First-principles data

orthorhombic magnesium indium selenide (Imma, #74) by r²SCAN+rVV10 => D_calc 5.31 g/cc, energy above the convex hull of competing phases 10 meV/atom, atomisation energy per atom 3.46 eV atom⁻¹
BaIr4Sb12 (Im-3), (301) surface by r2SCAN => surface energy per unit area 0.82 J/m²
monoclinic Al1 Ca3 Li4 N6 P1 (Cm, #8) by r2SCAN => volume 11.4 Å³/atom
CuScTi2S6 (P1) by r2SCAN => D_calc 3.37 g/cc, energy above the convex hull of competing phases 32 meV/atom, atomisation energy per atom 4.99 eV atom⁻¹
tetragonal spinel zinc germanate by r2SCAN => volume 10.4 Å³/atom; vs expt.: Zn2GeO4 (R-3): volume 13.41 Å³/atom (diffraction)
LiRuO2 (C2/m), (100) surface by r2SCAN (remark: perhaps lowered by a distortion) => surface energy per unit area 0.99 J/m²
orthorhombic dimolybdenum phosphide (Pnnm, #58) by r2SCAN => calculated bandgap energy 0.00 eV
Co2ScAl3O8 (P4332) by r²SCAN+U => magnetic moment per atom 0.00 μB per atom
monoclinic lithium iron(III) oxide (C2/m, #12), (103) facet by r2SCAN => surface energy per unit area 1.11 J/m²
orthorhombic As3 Ba4 Cd2 F4 Mg2 Sb1 (Cmm2, #35) by r2SCAN => energy above the convex hull of competing phases 7 meV/atom
Ruddlesden-Popper barium orthoplumbate (I4/mmm, #139) by HSE06 => E_f -2.00 eV atom⁻¹
monoclinic Ga2 Ge1 Mg1 P4 (Pc, #7) by r2SCAN => volume 21.2 Å³/atom
monoclinic Ca1 S4 Sc4 Si4 Sr1 Y2 (P21/m, #11) by r2SCAN => E_surf for the lowest-energy termination of the most easily formed face 0.41 J/m², work function of the most stable termination of the lowest-energy surface 1.77 eV
orthorhombic tungsten trioxide (Pnma, #62) by r²SCAN+rVV10 => volume 12.2 Å³/atom; vs expt.: WO3 (P21/c): volume 13.22 Å³/atom (diffraction)
orthorhombic Al1 La1 O5 Sr2 (Ima2, #46), site: Sr2 by an estimate of Ce³⁺'s light (PBEsol ΔSCF and a learned potential's force constants) => estimated Ce³⁺ Stokes shift 0.36 eV, estimated bandwidth of each component of the Ce³⁺ emission doublet at 300 K 246 meV
CaIn2SnN4 (Pmn21), (110) surface by r²SCAN+rVV10 => surface energy per unit area 1.42 J/m²
Sc2PbC (P63/mmc), (10-13) surface by r2SCAN => work function 3.83 eV
Cu4Te5S (Pmmn) by r2SCAN => bulk elastic modulus 60 GPa
monoclinic Bi1 F1 O3 S1 (P21/m, #11) by r²SCAN+rVV10 => D_calc 5.21 g/cc, energy above the convex hull of competing phases 125 meV/atom, atomisation energy per atom 4.09 eV atom⁻¹
LuMgScTiO6 (R-3) by r2SCAN => shear modulus 82 GPa, Young's modulus (Y) 214 GPa
orthorhombic Ce2 La2 N5 Ti1 (Immm, #71) by PBEsol => volume 15.6 Å³/atom
triclinic As2 Ge2 Pt1 Si3 (P-1, #2) by r²SCAN+rVV10 => D_calc 6.25 g/cc, energy above the convex hull of competing phases 53 meV/atom, atomisation energy per atom 4.55 eV atom⁻¹
orthorhombic terbium(III) sulfide (Pnma, #62), (100) facet by the study of adsorption in HSE06+D4 (starting from r²SCAN's structures) => energy of adsorption of CO from the D4-corrected HSE06 hybrid functional -0.48 eV
tetragonal Co1 Cr5 Si2 (P-4m2, #115) by r2SCAN => E_f -0.09 eV atom⁻¹